{"compound": "HfZrRu₂Sb₂", "space_group": "P4̄m2", "system": "+2.4% uniaxial strain along [110], other dimensions held", "method": "PBEsol", "calculated band gap [eV]": 0.00}
{"compound": "NiGa", "space_group": "Cmcm", "method": "HSE06", "remark": "without LO-TO splitting", "top optical phonon [cm⁻¹]": 260}
{"compound": "copper indium disulfide", "space_group": "R3m", "experiment": "CuInS2 (I-42d): bulk modulus 75 GPa", "method": "PBEsol", "bulk modulus [GPa]": 71}
{"compound": "Ti2GaAl3", "space_group": "Cmmm", "method": "PBEsol", "density of states within about 0.2 eV of the Fermi level [states/eV per atom]": 0.431, "shear modulus (Hill average) [GPa]": 82.81, "Young's modulus (Hill average) [GPa]": 200.4, "Drude plasma energy (mean over directions) [eV]": 3.567, "resistivity times mean free path, ρλ (mean over directions) [10⁻¹⁶ Ω m²]": 17.52, "Poisson's ratio (Hill average)": 0.210}
{"compound": "Cu5In", "space_group": "C2/m", "system": "+1.5% biaxial strain in the (001) plane", "method": "PBEsol", "lowest optical phonon at the zone centre (negative if imaginary) [cm⁻¹]": 81.60}
{"compound": "Ru4As6BiP", "space_group": "Cm", "method": "r²SCAN", "density [g/cm³]": 8.702, "mean distance to the nearest neighbour [Å]": 2.466, "lattice constant a [Å]": 10.99, "lattice constant b [Å]": 6.051, "lattice constant c [Å]": 8.298, "β of the conventional cell [°]": 130.9}
{"compound": "GaB₂P₃", "space_group": "P3m1", "system": "at 16 GPa", "method": "HSE06", "calculated band gap [eV]": 0.22}
{"compound": "NbRu₂Pt", "space_group": "P4/mmm", "method": "TM", "calculated band gap [eV]": 0.00}
{"compound": "HgB2C8N8", "space_group": "P-3m1", "system": "+1.5% biaxial strain in the (0001) plane", "method": "rVV10", "lowest optical phonon at the zone centre (negative if imaginary) [cm⁻¹]": 33.03}
{"compound": "MgMoN2", "space_group": "P63/mmc", "system": "+1.5% biaxial strain in the (10-10) plane", "method": "WC", "calculated band gap [eV]": 0.80}
{"compound": "TiFeMo", "space_group": "Imma", "method": "PET-OMat-S (machine-learned potential)", "volume [Å³ per atom]": 14.6}
{"compound": "Ga₄PAs₂Sb", "space_group": "I4̄", "system": "-2% uniaxial strain along [110]", "method": "GFN1-xTB (tight binding)", "lowest optical phonon at the zone centre (negative if imaginary) [cm⁻¹]": 53.43}
{"compound": "Sr2ScBiO6", "space_group": "R-3", "method": "optPBE-vdW", "mean electron mass [electron masses]": 0.66}
{"compound": "Cd₄SeTe₃", "space_group": "Cmmm", "method": "HSE06", "calculated band gap [eV]": 0.00}
{"compound": "gallium(II) oxide", "space_group": "Immm", "system": "at 4 GPa", "method": "Hartree-Fock", "calculated smallest direct gap [eV]": 11.01}
{"compound": "AgCd₂AlTe₄", "space_group": "I4̄2m", "system": "+3% biaxial strain in the (001) plane, other dimensions held", "method": "PBEsol", "lowest optical phonon at the zone centre (negative if imaginary) [cm⁻¹]": 37.84}
{"compound": "Fe₂PtPd", "space_group": "P4/mmm", "method": "BLYP+SOC", "net moment [μB per atom]": 1.61}
{"compound": "Ga₃AlPN₃", "space_group": "Pm", "system": "-0.8% uniaxial strain along [100]", "method": "PBEsol", "lowest optical phonon at the zone centre (negative if imaginary) [cm⁻¹]": 89.31}
{"compound": "CaCoSn", "space_group": "P4/nmm", "method": "SevenNet-l3i5 (machine-learned potential)", "lowest optical phonon at the zone centre (negative if imaginary) [cm⁻¹]": 35.44}
{"compound": "PdAu₂Zn", "space_group": "I4̄m2", "method": "r2SCAN+rVV10", "energy of formation [eV per atom]": -0.27}
{"compound": "AgCu₂Al", "space_group": "P4/mmm", "method": "PBEsol", "calculated band gap [eV]": 0.00}
{"compound": "GeSn3O4", "space_group": "Amm2", "method": "HSE06", "calculated smallest direct gap [eV]": 2.352}
{"compound": "K2CdZrO4", "space_group": "I-4", "method": "HSE06", "remark": "doubtful: it relaxed to a cell whose proportions differ from the given one's by over 8%", "volume [Å³ per atom]": 19.2}
{"compound": "CsLi₂Sb", "space_group": "Pmmn", "method": "HSE06", "calculated band gap [eV]": 1.40}